Computed values

Q: What does a learned potential, on a structure that the potential relaxed and DFT didn't give for La₃YNi₄ [P3m1, no. 156]?
A: The mean atomic volume of the structure optimised with a machine-learned potential and not with DFT is 24.63 Å^3/atom, the E_f (MLIP energy and geometry, not DFT-relaxed) is -0.245 eV/atom and the MLP-predicted formation energy with respect to competing phases for a structure relaxed by the MLP only, without DFT is 86 meV/atom.

Q: What does a learned potential, on a structure that the potential relaxed and DFT didn't give for MgTi₆O₃ [C2/m, no. 12]?
A: The mean atomic volume of the structure optimised with a machine-learned potential and not with DFT is 13.38 Å^3/atom, the E_f (MLIP energy and geometry, not DFT-relaxed) is -1.677 eV/atom and the MLP-predicted formation energy with respect to competing phases for a structure relaxed by the MLP only, without DFT is 153 meV/atom.

Q: What does a learned potential, on a structure that the potential relaxed and DFT didn't give for Na₂YF₅ [Cmcm, no. 63]?
A: The mean atomic volume of the structure optimised with a machine-learned potential and not with DFT is 13.12 Å^3/atom, the E_f (MLIP energy and geometry, not DFT-relaxed) is -3.661 eV/atom and the MLP-predicted formation energy with respect to competing phases for a structure relaxed by the MLP only, without DFT is 98 meV/atom.

Q: What does a learned potential, on a structure that the potential relaxed and DFT didn't give for CaLaGe3 [Cmcm]?
A: The mean atomic volume of the structure optimised with a machine-learned potential and not with DFT is 23.90 Å^3/atom, the E_f (MLIP energy and geometry, not DFT-relaxed) is -0.667 eV/atom and the MLP-predicted formation energy with respect to competing phases for a structure relaxed by the MLP only, without DFT is 57 meV/atom.

Q: What does a learned potential, on a structure that the potential relaxed and DFT didn't give for Cu5TeS2 [I41md]?
A: The mean atomic volume of the structure optimised with a machine-learned potential and not with DFT is 17.57 Å^3/atom, the E_f (MLIP energy and geometry, not DFT-relaxed) is -0.079 eV/atom and the MLP-predicted formation energy with respect to competing phases for a structure relaxed by the MLP only, without DFT is 129 meV/atom.

Q: What does a learned potential, on a structure that the potential relaxed and DFT didn't give for Zr₃Ir [P4₂/nbc, no. 133]?
A: The mean atomic volume of the structure optimised with a machine-learned potential and not with DFT is 20.37 Å^3/atom, the E_f (MLIP energy and geometry, not DFT-relaxed) is -0.531 eV/atom and the MLP-predicted formation energy with respect to competing phases for a structure relaxed by the MLP only, without DFT is -9 meV/atom.
When Zr3Ir (I-42m) is measured, the volume is 20.59 Å³/atom (diffraction).

Q: What does a learned potential, on a structure that the potential relaxed and DFT didn't give for LiMgBeInTe₄ [I-4, no. 82]?
A: The mean atomic volume of the structure optimised with a machine-learned potential and not with DFT is 29.20 Å^3/atom, the E_f (MLIP energy and geometry, not DFT-relaxed) is -0.758 eV/atom and the MLP-predicted formation energy with respect to competing phases for a structure relaxed by the MLP only, without DFT is 22 meV/atom.